Simulation summary

crystal	symmetry	case	functional	remark	result	observed
Mg2O2S2Zr	Cm	-	MACE-MPA-0 (machine-learned potential)	-	shear modulus (Hill average) 28.68 GPa; Young's modulus (Hill average) 75.59 GPa; highest zone-centre vibration of the computed cell 499.6 cm⁻¹; energy of mixing from Mg2ZrO4 and Mg2ZrS4 in the C2/m structure 110.2 meV/atom; Poisson's ratio (Hill average) 0.318; longitudinal speed of sound in a polycrystal 5.898 km/s	-
MgTe3Zn2	P3m1	-	M06	-	calculated smallest direct gap 2.691 eV	-
O2PdRb2	Immm	-	PET-OMAD-S (machine-learned potential)	-	bulk modulus 57 GPa	-
IrV5	Cmmm	-	LDA	-	volume 12.7 Å³ per atom	-
ZrNi4Cu	F-43m	-	MS-B86bl	-	formation energy -0.36 eV per atom	-
Co2IrNb	P4/mmm	(110) biaxial strain, ε_∥ = +1.6%, ε_⊥ = 0	HSE06	-	calculated band gap 0.00 eV	-
CaO6Pb2Pt	Cmmm	at 7.5 gigapascals	optB88-vdW	-	volume 14.1 Å³ per atom	-
ordered Ga1.5Al0.5O3	R-3	-	r2SCAN+D3(BJ)-ATM	-	static dielectric constant 13.4	-
In2Al4P3As3	P3m1	-	r2SCANh	-	calculated smallest direct gap 2.486 eV	-
Al2GaN3	I-4m2	at 3 gigapascals	PBEsol	-	calculated smallest direct gap 3.275 eV	Al2GaN3 (alloy, P63mc): band gap 4.87 eV (film, optical transmittance and reflectance)
ordered Cd0.5Hg0.5MnTe2	P3m1	-	HSE06	not the ground state	net magnetic moment 1.25 μB per atom	-
GaLaSe2	Pm	-	PBEsol+SOC	-	calculated band gap 0.29 eV	-
AgNaSiTe4Zn	I-4	-	r2SCAN	-	lowest optical phonon at the zone centre (negative if imaginary) 24.16 cm⁻¹	-
CGaHfTa	P-3m1	(11-20) in-plane biaxial strain of +0.5%	r2SCAN+SOC	-	density of states within about 0.2 eV of the Fermi level 0.287 states/eV per atom; energy relative to the unstrained cell 0.834 meV/atom; mean in-plane stress, positive in tension 1.804 GPa	-
CdHgZn2Te3Se	Cm	-	r2SCAN	-	mean electron effective mass 0.07 electron masses	-
AlBaGa2Zn	I-4m2	uniaxial [001] strain of +1%	r2SCAN	-	density of states within about 0.2 eV of the Fermi level 0.317 states/eV per atom; energy relative to the unstrained cell 0.439 meV/atom; uniaxial stress, positive in tension 0.629 GPa	-